{"compound": "Mg2Hg2Zn3CuS8", "space_group": "Pm", "method": "PBEsol", "volume per atom [A^3/atom]": 21.1}
{"compound": "SiGe4C3", "space_group": "I-42m", "system": "under biaxial strain of +3% in the (100) plane", "method": "rSCAN", "volume per atom [A^3/atom]": 14.6}
{"compound": "In3BN2P2", "space_group": "P3m1", "system": "under 3 GPa", "method": "PBEsol", "volume per atom [A^3/atom]": 16.3}
{"compound": "wurtzite beryllium oxide", "system": "uniaxial [1-100] strain of -3.6%", "method": "r2SCAN", "volume per atom [A^3/atom]": 6.7, "experiment": "unstrained BeO (P63mc): volume = 6.90 Å³/atom (diffraction)"}